crystal, space group, case, theory, remark, result, observed
WC-type NbN, -, under biaxial strain of -3% in the (10-10) plane, PET-OMat-S (machine-learned potential), -, atomic volume 10.6 Å3/atom, unstrained NbN (P-6m2): volume = 10.44 Å³/atom (diffraction)
cubic AlCuNiIr, "F-43m, #216", -, RPA@r2SCAN, -, E_form -0.39 eV atom⁻¹, -
orthorhombic B2S3, "Cmc21, #36", -0.5% uniaxial strain parallel to [100], LDA, -, atomic volume 13.5 Å3/atom, unstrained B2S3 (P21/c): volume = 20.04 Å³/atom (diffraction)
tetragonal Nb3Au2, "I4/mmm, #139", at p = 3 GPa, PBEsol, -, theoretical electronic band gap 0.00 eV, -
rhombohedral GeTe, -, -1% uniaxial strain parallel to [1-100], r2SCAN, without LO-TO splitting, highest optical phonon frequency at Γ 160 1/cm, "unstrained GeTe (rhombohedral, R3m): highest zone-centre phonon = 122 cm⁻¹ (A1 mode, Raman)"
orthorhombic Ag2O3, "Fdd2, #43", "uniaxially strained by +3% along [001], zero transverse strain", HSE06, -, theoretical minimum direct energy gap 2.119 eV; ΔE vs. the undeformed cell 2.499 meV per atom; applied uniaxial stress (σ > 0 for tension) 2.032 GPa, -
trigonal Mo3TiS2Se6, "P3m1, #156", -, r2SCAN+D3(BJ), -, density of states within about 0.4 eV of the Fermi energy 0.129 states/eV per atom, -
cubic Co4MnGd, "F-43m, #216", -, HSE06, not the ground state, atomic volume 14.8 Å3/atom, -